## SnSi4CGe4 (R3m)
r2SCAN results
average DOS within approximately ±0.2 eV of the Fermi level: 0.099 states/eV per atom

## WC-type NbN
PBE results
mean atomic volume: 11.1 Å³ per atom
observed: volume = 10.44 Å³/atom (diffraction)

## gamma-InSe (R3m)
PBE+D3(BJ) results
remark: without LO-TO splitting
highest Γ-point phonon frequency: 222 cm⁻¹
observed: highest zone-centre phonon = 227 cm⁻¹ (gamma (layered), Raman)

## Sc5AlN6 (C2/m), -1% biaxial strain in the (001) plane
PBEsol results
strain energy: 3.354 meV per atom
mean biaxial stress (tension positive): -4.891 GPa

## Ga8P7Sb (Cm)
PET-OMat-S (machine-learned potential) results
mean atomic volume: 21.9 Å³ per atom

## KCr3O8 (C2/m), spins alternating (010) planes
PBE results
largest local magnetic moment (spin contribution): 2.412 μB
E − E(FM start): -2.79 meV per Cr atom

## MgZn2O3 (P6_3mc)
rigid-ion Morse (force field) results
mean atomic volume: 11.8 Å³ per atom

## B2 IrAl (Pm-3m), at 8 GPa
r2SCAN results
average DOS within approximately ±0.2 eV of the Fermi level: 0.190 states/eV per atom
average electron speed at the Fermi level: 4.359 10⁵ m/s
Tm: 3052 K
observed: IrAl (Pm-3m) at ambient pressure: melting point = 2393 K (phase-diagram study by thermal analysis)

## cubic perovskite LaCoO3, at 5 GPa
r2SCAN results
mean atomic volume: 10.8 Å³ per atom
observed: LaCoO3 (Pm-3m) at ambient pressure: volume = 11.15 Å³/atom (diffraction)

## B2 TiPt (Pm-3m)
PET-OMat-S (machine-learned potential) results
mean atomic volume: 16.0 Å³ per atom
observed: volume = 16.26 Å³/atom (diffraction)

## BaAg2SnSe4 (I222), +3% uniaxial strain along [001]
PBEsol results
mean atomic volume: 27.6 Å³ per atom
observed: unstrained BaAg2SnSe4 (I222): volume = 27.81 Å³/atom (298 K, diffraction)

## InGaN2 (Pna2_1)
GFN1-xTB (tight binding) results
mean atomic volume: 14.9 Å³ per atom